{"formula": "AlB2-type ScB₂", "sg": "P6/mmm, No. 191", "case": "external pressure of 3 GPa", "xc": "PBE", "atomic volume [Å³/atom]": 10, "experiment": "ScB2 (P6/mmm) at ambient pressure: volume 10.08 Å³/atom (diffraction)"}
{"formula": "tetragonal Pt₂Si", "xc": "r²SCAN+SOC", "density of states within about 0.2 eV of the Fermi energy [states/eV per atom]": 0.254, "mean magnitude of the group velocity on the Fermi surface [10⁵ m/s]": 9.906}
{"formula": "Al₄SbAs₃", "sg": "I-42m, No. 121", "xc": "PET-OMAD-S (machine-learned potential)", "Voigt–Reuss–Hill shear modulus [GPa]": 34.82, "Young's modulus E in the Hill approximation [GPa]": 88.01, "elastic constant C11 [GPa]": 93.32, "elastic constant C12 [GPa]": 46.38, "elastic constant C13 [GPa]": 46.71, "elastic constant C33 [GPa]": 92.91}
{"formula": "zinc-blende BP", "case": "external pressure of 6 GPa", "xc": "PBE", "atomic volume [Å³/atom]": 11, "experiment": "BP (F-43m) at ambient pressure: volume 11.77 Å³/atom (diffraction)"}
{"formula": "W2TaC3", "sg": "P-6m2", "xc": "SevenNet-0 (machine-learned potential)", "heat of formation [eV atom⁻¹]": -0.1}
{"formula": "CdK₄P₂", "sg": "R-3m, No. 166", "xc": "r²SCAN", "ρ [g/cm³]": 2.174, "average nearest-neighbour interatomic distance [Å]": 2.915, "unit-cell edge length a [Å]": 5.682, "unit-cell edge length c [Å]": 27.10, "average distance from the P site to its first coordination shell [Å]": 2.397, "experiment": "a = 5.681 Å (single crystal, single-crystal X-ray diffraction)"}
{"formula": "TiPtRuNb", "sg": "P4mm, No. 99", "xc": "PBE", "remark": "doubtful: it includes the strain energy of another functional's geometry", "heat of formation [eV atom⁻¹]": -0.6}
{"formula": "LiYS2", "sg": "R-3m", "xc": "WC", "atomic volume [Å³/atom]": 20}
{"formula": "half-Heusler LuPtSb", "sg": "F-43m", "xc": "PBEsol", "heat of formation [eV atom⁻¹]": -1.2}
{"formula": "rutile GeO₂", "sg": "P4₂/mnm, No. 136", "xc": "HSE06@PBE", "calculated E_gap [eV]": 3.4, "experiment": "band gap 4.68 eV (rutile)"}
{"formula": "InAl3P4", "sg": "I-42m", "xc": "PBEsol", "unit-cell edge length a [Å]": 5.568, "unit-cell edge length c [Å]": 11.12, "ρ [g/cm³]": 3.080, "average nearest-neighbour interatomic distance [Å]": 2.387}
{"formula": "Nb", "sg": "Im-3m, No. 229", "case": "external pressure of 3 GPa", "xc": "PBE", "density of states within about 0.2 eV of the Fermi energy [states/eV per atom]": 1.546, "mean magnitude of the group velocity on the Fermi surface [10⁵ m/s]": 5.521, "directionally averaged bare plasma frequency [eV]": 9.141, "⟨ρλ⟩ (orientational average) [10⁻¹⁶ Ω m²]": 3.942, "experiment": "Nb (Im-3m) at ambient pressure: plasma energy 7.91 eV (from infrared Drude fit, optical), product of resistivity and mean free path 3.72 10⁻¹⁶ Ω m² (the material constant of Mayadas et al.)"}